Simulation summary

## triclinic Se5S4 (#1)
PBE+D3(BJ) results
volume: 24 Å^3/atom

## orthorhombic In5Sb4Bi (1 0 0) surface (#44), film 9.3 angstroms in thickness
AM05 results
ionization potential: 4.3 eV

## rhombohedral Cu3Zn (11-20) surface (#166), film 5.1 angstroms in thickness
PBE results
remark: doubtful: it includes the strain energy of another functional's geometry
surface formation energy: 1.3 J m-2

## arsenic(III) sulfide (As2S3), two-dimensional (2D) nanosheet
PBEsol results
ionization potential: 5.8 eV

## monoclinic ordered Sb2Se0.5S1.5Te (#6)
PBE+D3(BJ) results
theoretical density: 5.763 g/cc
average nearest-neighbor distance ⟨dNN⟩: 2.815 angstrom
cell parameter a: 6.991 angstrom
lattice parameter b: 4.034 angstrom
c lattice constant: 9.654 angstrom
angle β between the conventional lattice vectors a and c: 103.8 °

## hexagonal molybdenum mononitride (MoN) (#194), (10-10) surface plane, film 12.4 angstroms in thickness
PBE results
electron work function: 4.8 eV
measured: MoN (phase not stated): work function 5.33 eV (capacitor top electrode material)

## HfZrNbN3 (Imm2), neutral Nb vacancy, 30-atom cell, from the pure elements
r2SCAN results
energy of formation: 0.5 eV

## cubic ordered Ba0.5Ca0.5Zr0.5Hf0.5O3 (#216)
optB88-vdW results
volume: 14 Å^3/atom

## SnGeBi2Sb2Te8 (C2/m)
PBEsol results
remark: doubtful: it includes the strain energy of another functional's geometry
heat of formation: -0.2 eV atom⁻¹

## alpha-Si3N4 (P31c), S substituting for N (site 3 of 4), 1 in 16
PBEsol results
cell parameter a: 7.861 angstrom
c lattice constant: 5.720 angstrom
average distance from the dopant site to its 3 nearest neighbors: 2.206 angstrom
relative change in volume per atom: 3.179 %

## MnNiAl2 (P4/mmm), (110) surface, 7.8 Å film
rev-vdW-DF2 results
remark: doubtful: it includes the strain energy of another functional's geometry
surface formation energy: 2.0 J m-2

## rhombohedral K4ZnP2 (#166), V_Zn^×, calculated in a cell of 28 atoms
HSE06 results
calculated maximum gap around the Fermi energy: 0.965 eV
calculated energy gap between occupied and unoccupied states: 0.598 eV
total spin moment ms of the cell: 0.012 μ_B
maximum site-projected spin moment: 0.000 μ_B

## Bi3SbSeTe5 (Pm)
r²SCAN+D4 results
calculated band-gap energy: 0.4 eV

## InGaAlP3 (Imm2), (010) surface, 5.9 Å film
PBE+D3(BJ) results
remark: doubtful: it includes the strain energy of another functional's geometry
surface formation energy: 1.0 J m-2

## orthorhombic Ag2CuSn (#31)
PBEsol results
volume: 17 Å^3/atom

## trigonal CuZnO2 (#156)
MACE-MPA-0 (machine-learned potential) results
bulk modulus K: 126 GPa

## orthorhombic Ba2CdAs2 (1 0 0) surface (#36), film 4.6 angstroms in thickness
HSE06@PBE results
calculated minimum direct band gap: 1.552 eV

## CsKS3 (Cmc21)
PBEsol results
bulk modulus K: 17 GPa

## rhombohedral ordered Cd0.5Zn0.5Se0.5Te0.5 (#160), Ag_Zn, substituted fraction x = 1/7
PBE results
remark: doubtful: it includes the strain energy of another functional's geometry
substitution energy E_sub: 1.1 eV

## monoclinic titanium monoxide (1 0 0) surface, film 12.3 angstroms in thickness
r2SCAN results
electron work function: 3.2 eV
measured: TiO (phase not stated): work function 4.7 eV (photoemission spectroscopy)

## tetragonal Cu2NF (#115), V_Cu^×, calculated in a cell of 32 atoms
LDA results
density of states N(E) averaged over approximately EF ± 0.4 eV: 0.407 states/eV per atom

## rhombohedral ordered Hg0.5Zn0.5O (#160), N_O (4-fold site), x_N = 7.14%
PBE+U results
total spin moment ms of the cell: 1.038 μ_B
maximum site-projected spin moment: 0.128 μ_B

## bct indium
PBEsol results
volume: 26 Å^3/atom
measured: volume 26.02 Å³/atom (diffraction)

## α-lithium gallate (11-20) surface, film 8.7 angstroms in thickness
HSE06@PBE results
ionization potential: 7.3 eV